Simulation summary

[LAK] Co3Al2Si3O12 in Ia-3d, no. 230: elastic constant C33 = 318 GPa, elastic constant C44 = 92.2 GPa, elastic constant C66 = 92.2 GPa
[rev-vdW-DF2] Cr3Si in Pm-3n: elastic constant C33 = 494 GPa, elastic constant C44 = 143 GPa, elastic constant C66 = 143 GPa; vs lab value: C44 = 128.7 GPa (single crystal, ultrasonic wave speeds)